DFT results

| compound | symmetry | case | functional | remark | result | measured |
|---|---|---|---|---|---|---|
| ScPS | P4/nmm | - | r2SCAN | - | formation energy per atom -1.6 eV atom⁻¹ | - |
| InGa3Al3Sb7 | R3m | - | r2SCAN | - | volume 30 Å³/atom | - |
| TaV2SiC4 | P3m1 | -2% biaxial strain in the (10-10) plane | r2SCAN | - | volume 11 Å³/atom | - |
| CaCdAsCl | R-3m | - | r2SCAN+D3(BJ) | - | mass density 4.447 g cm⁻³; nearest-neighbor distance averaged over all atoms 2.732 angstrom; lattice parameter along the a axis 4.355 angstrom; lattice parameter c 35.85 angstrom; Cd-site bond length averaged over the 4 nearest neighbours 2.724 angstrom | - |
| HgSnCl6 | R-3 | - | HSE06 | - | calculated band gap 2.5 eV | - |
| bismuth vanadate | I41/a | same cell size and shape as YVO4 | HSE06 | without LO-TO splitting | highest-frequency Γ mode without LO–TO splitting 890 1/cm | unstrained BiVO4 (monoclinic fergusonite-type (scheelite-derived), C2/c): highest zone-centre phonon 830 cm⁻¹ (single crystal, 300 K, Raman spectroscopy) |
| Cs4Na2Li2Te3Se | Fmm2 | - | r2SCAN | - | volume 37 Å³/atom | - |
| SnPbAuCl7 | P1 | - | r2SCAN | without LO-TO splitting | highest-frequency Γ mode without LO–TO splitting 343 1/cm | - |
| Pb2MgSnTe4 | P2/m | - | HSE06 | - | volume 32 Å³/atom | - |
| Cu2CrS4 | P-42m | +1% (001) biaxial strain | HSE06 | - | calculated band gap 1.1 eV | - |
| SrSb2SnO6 | R3 | - | PET-OMAD-S+D3(BJ) (machine-learned potential) | doubtful: it relaxed to a cell whose proportions differ from the given one's by over 8% | volume 15 Å³/atom | - |
| CSi3 | C2/m | - | r2SCAN | - | lowest zone-centre optic mode frequency (negative when imaginary) 122.2 1/cm | - |
| Cd2Zn2SeTe3 | Cm | - | PBEsol | - | volume 29 Å³/atom | - |
| CaMg2Au3 | P4/mmm | - | PBEsol | - | formation energy per atom -0.6 eV atom⁻¹ | - |
| CsPbO6I | P312 | under 5 GPa | r2SCAN | - | volume 18 Å³/atom | - |
| Al2TeSe4 | I4/m | - | PET-OMAD-S (machine-learned potential) | - | bulk modulus B 24 GPa | - |